Computed values

compound & space group & system & measured & method & result \\
\hline
monoclinic CoGe & C2/m & compare: structure & CoGe (P213): band gap = 0 eV (metallic, no gap) & PBEsol & PBEsol band gap 0.00 eV \\
Ba2TaN3 & C2/c & - & - & r2SCAN & density 6.79 g cm⁻³; energy above the lowest-energy combination of other phases -256 meV atom⁻¹; E_coh 5.70 eV atom⁻¹ \\